orthorhombic Al3Fe5 [Cmmm], -1.5% axial strain in the [001] direction
functional: LDA
volume: 11 Å³/atom

PtMn [P4/mmm], +2.25% uniaxial strain along [100]
functional: SevenNet-l3i5 (machine-learned potential)
volume: 15 Å³/atom
lab value: unstrained PtMn (P4/mmm): volume 13.79 Å³/atom (diffraction)